Compound & Space group & System & Method & Result & observed \\
\hline
orthorhombic lithium oxide & Pnma & - & r2SCAN+D3(BJ)-ATM & lowest zone-centre optic mode frequency (negative when imaginary) 165.8 cm^-1; orientationally averaged electronic relative permittivity ε_r,∞ 2.862; mean long-wavelength refractive index 1.692 & Li2O (Fm-3m): electronic permittivity 2.68 (infrared reflectivity), refractive index 1.644 (at 589 nm, handbook value) \\
tetragonal ordered PdNi2Zn0.5Cd2.5 & I4/mmm & at 1.5 GPa & r2SCAN meta-GGA & lowest zone-centre optic mode frequency (negative when imaginary) 74.77 cm^-1 & - \\
HfGe2 & Cmcm & - & r2SCAN meta-GGA & lowest zone-centre optic mode frequency (negative when imaginary) 77.56 cm^-1 & - \\
hexagonal GaRbPH & P6_3mc & on the lattice of RbAlPH & r2SCAN meta-GGA & lowest zone-centre optic mode frequency (negative when imaginary) 58.23 cm^-1; orientationally averaged electronic relative permittivity ε_r,∞ 5.812; mean long-wavelength refractive index 2.411; n_e − n_o -0.496 & - \\
rhombohedral Ga3B2NAs4 & R3m & - & DFT (PBEsol) & lowest zone-centre optic mode frequency (negative when imaginary) 50.82 cm^-1 & - \\
delta-SnAu & - & -2.4% biaxial strain in the (0001) plane & PET-OMat-S (machine-learned potential) & lowest zone-centre optic mode frequency (negative when imaginary) 52.09 cm^-1 & - \\
tetragonal Al3Cr8B & P422 & - & r2SCAN meta-GGA & lowest zone-centre optic mode frequency (negative when imaginary) 63.34 cm^-1 & - \\
monoclinic Si3C & C2/m & -1.5% biaxial strain in the (001) plane & DFT (PBEsol) & lowest zone-centre optic mode frequency (negative when imaginary) -59.12 cm^-1 & - \\